Q: What does PBEsol give for Au<sub>2</sub>Ni<sub>2</sub>Pd<sub>2</sub>InGe (P3m1) (at 6 gigapascals)?
A: The volume is 14.7 A^3/atom.

Q: What does PBE give for ZrNbCN (P4mm)?
A: The volume is 11.8 A^3/atom.

Q: What does PET-OMat-S+D3(BJ) (machine-learned potential) give for 3R-molybdenum(IV) sulfide (R3m)?
A: The volume is 17.5 A^3/atom.
Measurements on it find a volume of 17.68 Å³/atom (diffraction).

Task: estimate the PBE result for B2 CoGa.
Answer: volume 12.0 A^3/atom
In the lab, CoGa (Pm-3m) shows a volume of 11.92 Å³/atom (diffraction).

Q: What does PET-MAD-S 1.6 (machine-learned potential) give for ZrWTe<sub>8</sub> (P422) (+2% equibiaxial strain in (110))?
A: The volume is 31.8 A^3/atom.

Q: What does rigid-ion Morse (force field) give for Sr<sub>2</sub>ZrSnO<sub>6</sub> (C2/m)?
A: The volume is 13.7 A^3/atom.

Task: estimate the r²SCAN+D3(BJ) result for ordered Ga<sub>0.75</sub>Al<sub>0.25</sub>N (P-43m).
Answer: volume 11.3 A^3/atom

Task: estimate the r²SCAN result for K<sub>2</sub>TeOF<sub>4</sub> (Cmcm) (at 3 gigapascals).
Answer: volume 15.8 A^3/atom
In the lab, K2TeOF4 (Cmcm) at ambient pressure shows a volume of 17.95 Å³/atom (diffraction).

Q: What does GFN1-xTB (tight binding) give for AlB<sub>3</sub>N<sub>4</sub> (Imm2) (at 3 gigapascals)?
A: The volume is 9.7 A^3/atom.

Task: estimate the PET-MAD-S 1.6 (machine-learned potential) result for HfTi3O8 (P2/m) (+1.2% biaxial strain in the (001) plane).
Answer: volume 11.0 A^3/atom

Q: What does PBE give for NbWSi<sub>4</sub> (Amm2) (+1.5% equibiaxial strain in (010))?
A: The volume is 14.7 A^3/atom.

Task: estimate the PBE+D3(BJ) result for TaAlF<sub>5</sub> (Immm) (+3% equibiaxial strain in (001)).
Answer: volume 14.3 A^3/atom

Q: What does LDA give for Mg3Zn3SSe5 (Cm)?
A: The volume is 23.4 A^3/atom.

Task: estimate the MACE-MPA-0 (machine-learned potential) result for YSc2InN4 (Pmmm) (+2% biaxial strain in the (100) plane).
Answer: volume 13.1 A^3/atom

Q: What does rSCAN give for NbZr<sub>2</sub>O<sub>6</sub> (P-3m1)?
A: The volume is 10.7 A^3/atom.

Q: What does rev-vdW-DF2 give for SnGe<sub>3</sub>Se<sub>3</sub>Te (Pm)?
A: The volume is 25.8 A^3/atom.

Task: estimate the LDA result for MgZn2O3 (P3m1).
Answer: volume 11.4 A^3/atom

Q: What does PBEsol give for NbZrO4 (Pmn21)?
A: The volume is 12.2 A^3/atom.

Q: What does PBEsol give for CdSiN<sub>2</sub> (P-6m2)?
A: The volume is 12.7 A^3/atom.

Task: estimate the PBE+U result for CoVOF<sub>5</sub> (P3<sub>1</sub>).
Answer: volume 13.7 A^3/atom

Task: estimate the Tersoff (force field) result for 51R-silicon carbide (uniaxial strain ε = -0.75% along [0001]).
Answer: volume 10.0 A^3/atom
In experiments on unstrained SiC (51-layer polytype, R3m), the volume is 10.34 Å³/atom (diffraction).

Task: estimate the PBE result for KMo<sub>2</sub>AgC<sub>2</sub> (P-6m2).
Answer: volume 15.8 A^3/atom

Task: estimate the PBE result for Lu<sub>2</sub>CrMn<sub>3</sub> (Cmcm).
Answer: volume 16.1 A^3/atom

Task: estimate the r²SCAN+rVV10 result for tungsten hexachloride (WCl<sub>6</sub>) (Im-3m) (-0.5% equibiaxial strain in (001)).
Answer: volume 33.6 A^3/atom
In the lab, unstrained WCl6 (R-3) shows a volume of 25.50 Å³/atom (diffraction).

Task: estimate the PET-OMAD-S (machine-learned potential) result for YScInN<sub>3</sub> (P3m1).
Answer: volume 12.6 A^3/atom

Task: estimate the GFN1-xTB (tight binding) result for ordered Ga<sub>0.4</sub>Al<sub>0.6</sub>As (R3m).
Answer: volume 22.6 A^3/atom

Q: What does PBEsol give for CsRbGa<sub>2</sub>BrCl<sub>5</sub> (Imm2)?
A: The volume is 28.2 A^3/atom.

Task: estimate the PBE result for MgZnSe2 (P4/mmm).
Answer: volume 20.2 A^3/atom

Task: estimate the LDA result for β-quartz silicon dioxide.
Answer: volume 13.4 A^3/atom
In the lab, it shows a volume of 13.23 Å³/atom (diffraction).

Q: What does vdW-DF-C09 give for NiAg<sub>2</sub>Cu<sub>4</sub> (I4mm) (-1.5% equibiaxial strain in (001))?
A: The volume is 12.7 A^3/atom.

Q: What does GFN1-xTB (tight binding) give for GeSi<sub>5</sub> (Imm2) (at 2 gigapascals)?
A: The volume is 21.9 A^3/atom.

Task: estimate the MACE-MPA-0 (machine-learned potential) result for Na3MnCPO7 (P21/m) (+1% uniaxial strain along [001]).
Answer: volume 12.6 A^3/atom
In experiments on unstrained Na3MnCPO7 (P21/m), the volume is 12.01 Å³/atom (300 K, diffraction).